| Crystal | Space group | Case | experiment | Method | B_0 [GPa] |
|---|---|---|---|---|---|
| InGa2BAs4 | P3m1 | - | - | PET-OMat-S (machine-learned potential) | 64 |
| BiSbSe2Te | R3m | - | BiSbSe2Te (alloy, R-3m): bulk modulus = 46.5 GPa (high-pressure X-ray diffraction) | PET-OMAD-S+D3(BJ) (machine-learned potential) | 48 |
| InGa3P2Sb2 | Pm | - | - | MACE-MPA-0 (machine-learned potential) | 54 |
| IrCoGe | P63/mmc | - | - | MACE-MPA-0 (machine-learned potential) | 273 |
| CuZn | Pm-3m | on the lattice of AuZn | unstrained CuZn (phase not stated): bulk modulus = 116.2 GPa (293 K, cubic, from single-crystal elastic constants) | PET-OMAD-S (machine-learned potential) | 42 |
| wurtzite GaN | P63mc | - | bulk modulus = 210 GPa (wurtzite, 300 K, adiabatic, from the measured elastic constants) | DFT (LDA) | 199 |
| KMnSb | P4/nmm | - | - | DFT-PBEsol | 25 |
| MgCdB4C4 | P2/m | - | - | SevenNet-0 (machine-learned potential) | 149 |
| SrBaRu2O6 | Fm-3m | - | - | PET-OMat-S (machine-learned potential) | 153 |
| Zn3SeTe2 | I-4m2 | - | - | Stillinger-Weber (force field) | 67 |
| B3 zirconium carbide | - | - | ZrC (Fm-3m): bulk modulus = 223.1 GPa | DFT (LDA) | 161 |
| rock-salt CsH | Fm-3m | - | bulk modulus = 7.6 GPa (X-ray diffraction) | DFT-PBE | 9 |
| Al3PAs2 | P3m1 | in the Ga3PAs2 lattice | - | DFT-PBEsol | 81 |
| KCaF3 | Pm-3m | - | - | PET-OMat-S (machine-learned potential) | 48 |
| Ga6N5P | P3m1 | - | - | PET-OMat-S (machine-learned potential) | 135 |
| ZnCo2Se4 | Fd-3m | - | - | MACE-MPA-0 (machine-learned potential) | 87 |